[HSE06] SbBO4 in I-4: computed VBM–CBM gap = 4.8 eV
[HSE06] KGeCl3 in R-3: computed VBM–CBM gap = 4.6 eV
[HSE06] InSb2S4Cl in C2/m: computed VBM–CBM gap = 2.2 eV; vs experimental value: band gap = 1.8 eV (UV-vis diffuse reflectance)
[G0W0 with spin-orbit coupling] LiAsTe2 in R-3m: computed VBM–CBM gap = 1.1 eV
[HSE06] KSrBi in P4/nmm: computed VBM–CBM gap = 1.2 eV
[r²SCAN+rVV10] BaBi3Po6 in R-3m: computed VBM–CBM gap = 0.0 eV
[HSE06] NiHf2S4 in Cm: computed VBM–CBM gap = 0.8 eV
[GW (G0W0@r²SCAN)] Rb2HgTe2 in C2/m: computed VBM–CBM gap = 3.3 eV
[HSE06] potassium tetraiodopalladate (K2PdI4) in P4/mmm: computed VBM–CBM gap = 1.6 eV
[r2SCAN] LaAu4 in I4/mmm: computed VBM–CBM gap = 0.0 eV
[HSE06] Rb2ZrV2O8 in P-3: computed VBM–CBM gap = 4.9 eV
[HSE06 with spin-orbit coupling] AuBr in Cmme: computed VBM–CBM gap = 2.2 eV